Computed values

With DFT (PBEsol), we obtain for ordered InP0.25Sb0.75 (R3m) (-4.5% biaxial strain in the (0001) plane, other dimensions held) a density of states within about 0.2 eV of the Fermi level of 0.044 states/eV per atom, an energy relative to the unstrained cell of 50.33 meV/atom and a mean in-plane stress, positive in tension of -6.137 GPa. Calculations on Ba3In2O6 (I4/mmm) (+2% biaxial strain in the (110) plane) with BEEF-vdW yield an energy relative to the unstrained cell of 7.206 meV/atom and a mean in-plane stress, positive in tension of 3.266 GPa. With HSEsol, we obtain for InBN2 (P-4m2) (at 3 GPa) a calculated smallest direct gap of 1.992 eV. With DFT (PBEsol), we obtain for CsRbK2OI2 (I4mm) a calculated smallest direct gap of 1.404 eV. Calculations on VMnCd (I4mm) with DFT (PBEsol) (remark: without LO-TO splitting) yield a top optical phonon of 300 cm-1. Calculations on ZrO2 (Pca21) (+0.5% biaxial strain in the (010) plane) with PET-OMat-S (machine-learned potential) yield a volume of 12 Å³/atom. Experimentally, unstrained ZrO2 (Pca21) has a volume of 11.28 Å³/atom (diffraction). Calculations on ordered Rb0.5Na0.5TaO3 (Fm-3m) with hybrid DFT (HSE06) yield a volume of 13 Å³/atom. Calculations on ordered MgS0.25Se0.25Te0.5 (Amm2) with hybrid DFT (HSE06) yield a mean electron mass of 0.25 m_e. Calculations on Ba2CoAuN (P4/mmm) (at 3 GPa) with SOGGA yield a volume of 21 Å³/atom. Calculations on LaTlS2 (R-3m) with hybrid DFT (HSE06) yield a mean electron mass of 1.43 m_e. With DFT (r2SCAN), we obtain for CsBa2TaO5 (Immm) (on the lattice of RbBa2TaO5) a static permittivity of 30. Calculations on TaVMoCu (F-43m) with DFT (PBEsol) yield a bulk modulus of 210 GPa. With DFT (r2SCAN), we obtain for CdRh2Al (Fm-3m) (on the lattice of CdRh2In) a calculated band gap of 0.0 eV. Calculations on MgYScAl (F-43m) with HISS yield a density of states within about 0.2 eV of the Fermi level of 0.427 states/eV per atom, a mean Fermi velocity of 5.045 10⁵ m/s, a shear modulus (Hill average) of 46.62 GPa, a Young's modulus (Hill average) of 112.4 GPa, an elastic constant C11 of 92.86 GPa and an elastic constant C12 of 48.93 GPa. Calculations on CaTiPt2Ga (I-4m2) with PET-MAD-S 1.6 (machine-learned potential) yield a lowest optical phonon at the zone centre (negative if imaginary) of 102.3 cm⁻¹. Calculations on ZrTaAlC (P6_3mc) with SCAN+rVV10 yield a volume of 15 Å³/atom. Calculations on TiSiO4 (I-4) with rMS-RPBEl (remark: doubtful) yield a mean electron mass of 3.79 m_e. With PBEsol+SOC, we obtain for Pt5Cu (P4/mmm) (on the lattice of Au5Cu) a density of states within about 0.2 eV of the Fermi level of 1.463 states/eV per atom. Calculations on TiV2S3Se3 (P3m1) with r²SCAN+D3(BJ) yield a net moment of 0.2 μB/atom. With AM05, we obtain for Sc3GaO (P6_3/mmc) a density of states within about 0.2 eV of the Fermi level of 1.036 states/eV per atom and an energy relative to the Pm-3m structure of 67.12 meV/atom. With DFT (r2SCAN), we obtain for Cs2HgGeSe4 (I-42m) (-1.2% uniaxial strain along [110]) (remark: without LO-TO splitting) a top optical phonon of 266 cm-1. Calculations on CoAlSb (F-43m) with DFT (r2SCAN) yield a density of 6.933 g/cm³, a mean distance to the nearest neighbour of 2.528 Å, a lattice constant a of 5.838 Å and a mean distance from the Co site to its 8 nearest neighbours of 2.528 Å. With N12, we obtain for PdPbF6 (R-3) a calculated smallest direct gap of 1.874 eV. With DFT (LDA), we obtain for HfRh2Fe (P4/mmm) (remark: not the ground state; doubtful: it relaxed to a cell whose proportions differ from the given one's by over 8%) a volume of 14 Å³/atom. With DFT (PBEsol), we obtain for Hf4RuAlC2 (P-6m2) (remark: without LO-TO splitting) a top optical phonon of 572 cm-1. Calculations on ErGeS (P4/nmm) with DFT (r2SCAN) yield a calculated band gap of 0.0 eV. With r²SCAN+D3(BJ), we obtain for GaBr2I (P-1) (at 2 GPa) a volume of 31 Å³/atom. Calculations on SrLaZn2Ga2 (P-3m1) with DFT (r2SCAN) yield a calculated band gap of 0.0 eV. With DFT (r2SCAN), we obtain for cubic calcium metasilicate perovskite (Pm-3m) (+1.5% biaxial strain in the (110) plane) a volume of 9 Å³/atom. In experiments on unstrained CaSiO3 (P-1), the volume is 13.23 Å³/atom (diffraction). Calculations on ordered Ta0.5Nb1.5CP (P3m1) with HSE12+SOC yield a volume of 13 Å³/atom. Calculations on PbMg2H6 (P4/mmm) with HSE06+BSE yield a binding energy of the lowest direct exciton of 0.362 eV, an energy of the lowest bright exciton of 3.325 eV and a refractive index at 589 nm with excitons of 2.672. Calculations on Rb2CdF4 (I4/mmm) with HSE12 yield a calculated smallest direct gap of 7.601 eV.